r2SCAN meta-GGA predicts that zircon-type BO$_4$Ta has a ΔH$_f$ of -2.93 eV atom⁻¹.
WC predicts that AlCZr (#129) (remark: doubtful: it includes the strain energy of another functional's geometry) has a ΔH$_f$ of -0.59 eV atom⁻¹.
r²SCAN+rVV10 gives BGa$_2$InSb$_4$ (#160) (remark: doubtful: it includes the strain energy of another functional's geometry) a ΔH$_f$ of 0.09 eV atom⁻¹.
GGA-PBEsol predicts that GaN (#136) has a ΔH$_f$ of -0.55 eV atom⁻¹. As measured, GaN (P63mc) has a formation enthalpy of -160 kJ/mol (298 K, thermochemical tables).
optPBE-vdW predicts that Ag$_2$BaS$_3$SeSi (#1) has a ΔH$_f$ of -0.98 eV atom⁻¹.
AM05 predicts that W2RuNi (Pmm2) has a ΔH$_f$ of 0.06 eV atom⁻¹.
r2SCAN meta-GGA predicts that Ge$_3$Pd$_3$Ti$_2$V (#38) (remark: not the ground state; doubtful) has a ΔH$_f$ of -0.57 eV atom⁻¹.
r2SCAN meta-GGA predicts that CO$_3$Sr (#40) has a ΔH$_f$ of -2.42 eV atom⁻¹. When CO3Sr (Pnma) is measured, the formation enthalpy is -290.9 kcal/mol (298 K).
PBEsol+D3 gives CsNa$_3$Rb$_2$Sb$_2$ (#166) (remark: doubtful: it includes the strain energy of another functional's geometry) a ΔH$_f$ of -0.36 eV atom⁻¹.
MACE-MPA-0 (machine-learned potential) gives InLuO$_2$Y (#107) a ΔH$_f$ of -2.59 eV atom⁻¹.
GGA-PBEsol gives BaHfP$_2$ (#166) a ΔH$_f$ of -1.16 eV atom⁻¹.
PET-MAD-S 1.6+D3(BJ) (machine-learned potential) predicts that Hg3Ga3TeSe2I3 (P31m) has a ΔH$_f$ of -0.52 eV atom⁻¹.